Calculated properties

r2SCAN+rVV10 gives GaCuCl4 (P-42c, no. 112) a net spin moment of 0.00 μB/atom.

r2SCAN+rVV10 gives Ca4MgTeSe4 (I4/m) a volume per atom of 25.9 A^3/atom.

r2SCAN+D3 gives the Nb6C3P2SI (0001) surface (R3m, no. 160) a specific surface energy of 0.36 J/m².

GGA-PBEsol predicts that the (11-20) surface of Zn3Ge5Re4O6N10 (R3m) has an ionisation energy of 5.49 eV.

r²SCAN predicts that IrCaO4 (P21, no. 4) has a crystallographic density D_x of 6.71 g cm⁻³, a decomposition energy (negative if stable) of 55 meV per atom, a crystal binding energy relative to isolated atoms of 5.02 eV/atom and a density of states at the Fermi level of 0.14 per eV per atom.

r2SCANh predicts that Sn15Zn16TeO48 (R3, no. 146) has a volume per atom of 11.3 A^3/atom.

r²SCAN predicts that Al2Sc8CsN3Te2 (P4/mmm, no. 123) has a surface energy for the energetically favored orientation and termination of 0.25 J/m² and a WF of the most easily formed facet in its most stable termination of 0.79 eV.

r²SCAN gives Ge4Si4B9As8N9 (P3m1, no. 156) a crystallographic density D_x of 3.47 g cm⁻³, a decomposition energy (negative if stable) of 17 meV per atom and a crystal binding energy relative to isolated atoms of 5.34 eV/atom.

r2SCAN+rVV10 gives the Sr14K2Ge3Te9 (10-14) surface (R3, no. 146) (remark: may be polar) a specific surface energy of 0.65 J/m².

r2SCAN+rVV10 predicts that Th3Ba2Na3F18 (Cm, no. 8) has a calculated energy gap of 1.52 eV.

vdW-DF3-opt2 predicts that Ba8Zr3TiSe2S14 (P4mm) has a net spin moment of 0.00 μB/atom.

r2SCAN+rVV10 gives GaTlTe2 (I4/mcm, no. 140) a crystallographic density D_x of 7.18 g cm⁻³, a decomposition energy (negative if stable) of -75 meV per atom and a crystal binding energy relative to isolated atoms of 3.04 eV/atom.

r²SCAN gives the Ca3Si8H (0001) surface (R-3m, no. 166) (remark: on (0001), O next to Ca, H to Si) a r²SCAN co-adsorption energy of adjacent H2O fragments of -1.77 eV.

Experimentally, InN (P63mc) has a volume of 15.39 Å³/atom (diffraction). r2SCAN+rVV10 gives cubic InN a volume per atom of 15.5 A^3/atom.

r²SCAN gives the Ni7Si (114) surface (P4/mmm, no. 123) a vacuum work function of 4.95 eV.

DD-r2SCANH with spin-orbit coupling gives Bi2Ba4Se (I-42d, no. 122) a calculated energy gap of 1.15 eV.

Experimentally, FeNaO2 (Pna21) has a volume of 13.60 Å³/atom (diffraction). r²SCAN gives α-FeNaO2 (R-3m, no. 166) a volume per atom of 10.5 A^3/atom.

a fit to the RPA's screening (on r2SCAN's bands) predicts that Hg2Ba13Te13 (I4/mmm, no. 139) has a screening wave vector of 1.13 Å⁻¹.

In the lab, MoO3 (Pnma) shows a band gap of 2.9 eV (crystalline). r2SCAN+U+rVV10 predicts that MoO3 (P21/c) has a calculated energy gap of 2.29 eV.

r²SCAN gives Zr24GeO47 (P1, no. 1) a bulk modulus B_0 of 188 GPa.

r²SCAN predicts that Ag3CaF6 (Cmmm, no. 65) has a minimum optical phonon frequency at q = 0 of -1 cm-1.

HSE predicts that K3Ba70B24O72P23 (P-3m1, no. 164) has a calculated energy gap of 1.54 eV.

r²SCAN gives PtMgSi (P-62m, no. 189) a bulk modulus B_0 of 143 GPa.

r2SCAN+U+rVV10 gives Mn2GeSi4O12 (P1, no. 1) an energy of exfoliation of 15.6 meV/Å^2.

r²SCAN predicts that GeSi3 (R-3m, no. 166) has a volume per atom of 20.7 A^3/atom.

HSE predicts that Ca7Mg2Sb2Te6 (P-3m1) has a calculated energy gap of 1.87 eV.

r2SCAN+D4 predicts that Hg4Ra5As2 (P-3m1, no. 164) has a formation energy per atom of -0.76 eV/atom.

r²SCAN gives Ti4ON3 (R-3m, no. 166) a crystallographic density D_x of 5.41 g cm⁻³, a decomposition energy (negative if stable) of 30 meV per atom, a crystal binding energy relative to isolated atoms of 6.62 eV/atom and a density of states at the Fermi level of 0.42 per eV per atom.

r²SCAN predicts that Pt20Co4SiP3 (P4/mmm, no. 123) has a highest magnetic moment on any atom of 2.42 μB, a magnetization of 0.00 T, an absolute spin polarisation at the Fermi level of 0.00 % and an energy change from FM to the most stable non-FM ordering of -9 meV per magnetic atom.

r2SCAN+rVV10 predicts that Li6Mg5Ni14Cu4Bi16 (R-3m) has a decomposition energy (negative if stable) of 88 meV per atom and a density of states at the Fermi level of 0.37 per eV per atom.

r²SCAN gives CuSi5P12O42 (P-1, no. 2) a formation energy per atom of -2.34 eV/atom.

In the lab, InAs (F-43m) shows a surface energy of 0.43 J/m² (single crystal, (110) face, indentation). r²SCAN predicts that the (100) surface of rock-salt InAs (Fm-3m) has a specific surface energy of 0.42 J/m².